First-principles data

Crystal & Space group & measured & Functional & Remark & Mean atomic volume [Å³ per atom] \\
\hline
Cu2Sb & P4/nmm & volume = 16.28 Å³/atom (diffraction) & B3LYP & - & 17.5 \\
fluorite-type SrCl2 & Fm-3m & volume = 28.23 Å³/atom (diffraction) & r²SCAN & - & 28.5 \\
C15 HoPt2 & - & volume = 18.23 Å³/atom (diffraction) & BLYP & - & 19.8 \\
hexagonal Sc5Sn3 intermetallic & P63/mcm & volume = 22.85 Å³/atom (diffraction) & r²SCAN+rVV10 & - & 23.2 \\
defect chalcopyrite ZnGa2Se4 & I-4 & - & vdW-DF-cx & - & 23.7 \\
B2 ScAl & - & - & r²SCANh & - & 19.1 \\
SrHfO3 & Pnma & - & GGA-PBE & - & 14.0 \\
LaB4 & P4/mbm & volume = 11.21 Å³/atom (diffraction) & r²SCAN+D4 & - & 11.1 \\
ZrCl3 & P63/mcm & ZrCl3 (C2/m): volume = 40.84 Å³/atom (diffraction) & PBE+D3 & - & 26.3 \\
HgCl & I4/mmm & volume = 27.35 Å³/atom (diffraction) & r²SCAN-L & - & 28.6 \\
A15 Cr3Si & - & volume = 11.81 Å³/atom (diffraction) & MS2 & - & 11.2 \\
tetragonal Mn3Ta2O8 (manganese tantalum oxide) & I41/a & volume = 11.81 Å³/atom (100 K, diffraction) & PBE+D3 & D3 may have made this false & 11.9 \\
orthorhombic Cs2Sb (cesium antimonide) & Pnma & volume = 46.27 Å³/atom (diffraction) & LAK & - & 51.4 \\
cubic Pb & Fm-3m & volume = 30.33 Å³/atom (diffraction) & revPBE & - & 32.9 \\
orthorhombic HgCl2 (mercury chloride) & Pnma & volume = 27.37 Å³/atom (diffraction) & LDA & - & 24.4 \\
tetragonal BaC2 & I4/mmm & - & r²SCAN & - & 23.6 \\
Be2C & Fm-3m & volume = 6.77 Å³/atom (diffraction) & BLYP & - & 6.8 \\
Ga2SnGeS6 & Fdd2 & volume = 23.79 Å³/atom (298 K, diffraction) & r²SCANh & - & 24.3 \\
orthorhombic Fe3Al2Si4 (iron aluminum silicide) & Cmcm & volume = 12.81 Å³/atom (293 K, diffraction) & PBE+D3 & - & 12.1 \\
1T-TiTe2 & P-3m1 & volume = 26.76 Å³/atom (diffraction) & optB86b-vdW & - & 26.5 \\
tetragonal Ni2B (nickel boride) & I4/mcm & volume = 8.82 Å³/atom (diffraction) & revTPSS & - & 8.5 \\
Ca3Ga3TaSi2O14 & P321 & volume = 12.35 Å³/atom (diffraction) & r²SCAN+D3 & - & 12.2 \\
B2 HfCo & Pm-3m & volume = 15.84 Å³/atom (diffraction) & HSE06+D3 & - & 15.8 \\
smithsonite (ZnCO3) & R-3c & volume = 9.39 Å³/atom (diffraction) & GGA-PBEsol & - & 9.3 \\
hexagonal Na3Sb & P63/mmc & volume = 29.48 Å³/atom (diffraction) & rev-vdW-DF2 & - & 29.2 \\
inverse spinel MgFe2O4 & Imma & MgFe2O4 (P4122): volume = 9.98 Å³/atom (diffraction) & r²SCAN+D4 & - & 10.3 \\
tetragonal Zr2Co intermetallic & I4/mcm & volume = 18.62 Å³/atom (diffraction) & MACE-MPA-0 (a learned potential that was trained on PBE), at its own relaxed structure and not DFT's & - & 18.5 \\
V5Si3 & I4/mcm & volume = 13.21 Å³/atom (diffraction) & BEEF-vdW & - & 13.0 \\
orthorhombic Cs2CuNbSe4 (cesium copper niobium selenide) & Fddd & volume = 33.39 Å³/atom (293 K, diffraction) & r²SCAN-L & - & 34.7 \\
orthorhombic ZnGeN2 & Pna21 & volume = 11.40 Å³/atom (diffraction) & revTPSS & - & 11.6 \\
D023 ZrAl3 & I4/mmm & volume = 17.34 Å³/atom (diffraction) & rVV10 & - & 17.5 \\
K2Hg3Sn2S8 & Aea2 & volume = 27.20 Å³/atom (293 K, diffraction) & vdW-DF2 & - & 30.6 \\